Simulation summary

Compound & Symmetry & Case & measured & Functional & Remark & Result \\
\hline
Rb2TiCl4Br2 & I4/mmm & Se substituting for Cl, 1 in 16 & - & N12-SX & - & calculated maximum gap around the Fermi energy 1.822 eV; calculated E$_{gap}$ (HOMO-LUMO) 1.822 eV; net spin magnetization integrated over the cell 1 μ_B; highest spin moment of any atom 0.543 μ_B \\
monoclinic K$_2$HSBr & No. 11 & neutral interstitial neon atom ($\mathrm{Ne_{i}}$), 40-atom cell & - & DD-RSH-CAM & - & calculated maximum gap around the Fermi energy 6.566 eV; calculated E$_{gap}$ (HOMO-LUMO) 6.566 eV \\
trigonal NiRe$_2$O$_8$ & No. 164 & neutral vacancy on the rhenium sublattice (VRe), 33-atom cell & - & HSE06 hybrid DFT & - & calculated maximum gap around the Fermi energy 2.733 eV; calculated E$_{gap}$ (HOMO-LUMO) 2.733 eV; net spin magnetization integrated over the cell 7 μ_B; highest spin moment of any atom 1.767 μ_B \\
triclinic Sn$_3$PO$_4$F$_3$ & No. 1 & nitrogen substitutional on oxygen (NO) (1-fold site), 1 in 12 & Sn3PO4F3 (R3): optical gap = 4.31 eV (at room temperature, by diffuse reflectance, on a powder) & DFT (PBEsol) & - & calculated maximum gap around the Fermi energy 2.680 eV; calculated E$_{gap}$ (HOMO-LUMO) 0.441 eV \\
monoclinic Y$_3$Sc$_2$In$_3$N$_8$ & No. 12 & neutral vacancy on the yttrium sublattice (VY) (site 1 of 2), 32-atom cell & - & DD-PBE0 & doubtful: the moment doesn't fit the electron count, so bands are partly filled on this k-mesh & calculated maximum gap around the Fermi energy 1.605 eV; calculated E$_{gap}$ (HOMO-LUMO) 0.000 eV; net spin magnetization integrated over the cell 2 μ_B; highest spin moment of any atom 0.495 μ_B \\
In3Ga2Al3N8 & Cmm2 & neutral H interstitial, 32-atom cell & - & r2SCAN meta-GGA & - & calculated maximum gap around the Fermi energy 1.417 eV; calculated E$_{gap}$ (HOMO-LUMO) 0.000 eV \\
orthorhombic RbKPdBr$_4$ & No. 47 & - & - & RS-DDH & - & calculated maximum gap around the Fermi energy 4.074 eV; calculated E$_{gap}$ (HOMO-LUMO) 4.074 eV \\
monoclinic KTaO$_3$ & No. 12 & titanium substitutional on tantalum (TiTa) (5-fold site), 12.5% Ti & KTaO3 (Pm-3m): band gap = 3.6 eV (n-type) & RS-DDH & - & calculated maximum gap around the Fermi energy 4.064 eV; net spin magnetization integrated over the cell 1 μ_B; highest spin moment of any atom 0.299 μ_B \\
Bi2InSe4Cl & C2/m & - & - & GW (G0W0 from r²SCAN) & doubtful: the k-points may have missed a band edge, or a crossing of bands & calculated maximum gap around the Fermi energy 1.757 eV; calculated E$_{gap}$ (HOMO-LUMO) 1.757 eV \\
SrPbTeO6 & P312 & neutral Sr interstitial, 27-atom cell & - & r2SCAN meta-GGA & - & calculated maximum gap around the Fermi energy 1.480 eV; calculated E$_{gap}$ (HOMO-LUMO) 1.480 eV \\
hexagonal CdZn$_2$S$_2$Se & No. 186 & - & - & DFT (PBEsol) & - & calculated maximum gap around the Fermi energy 1.299 eV; calculated E$_{gap}$ (HOMO-LUMO) 1.299 eV \\
triclinic Tl$_2$Pb$_2$Se$_3$ & No. 2 & cadmium substitutional on thallium (CdTl), 1 in 8 & - & HSE06 hybrid DFT & - & calculated maximum gap around the Fermi energy 0.728 eV; calculated E$_{gap}$ (HOMO-LUMO) 0.000 eV \\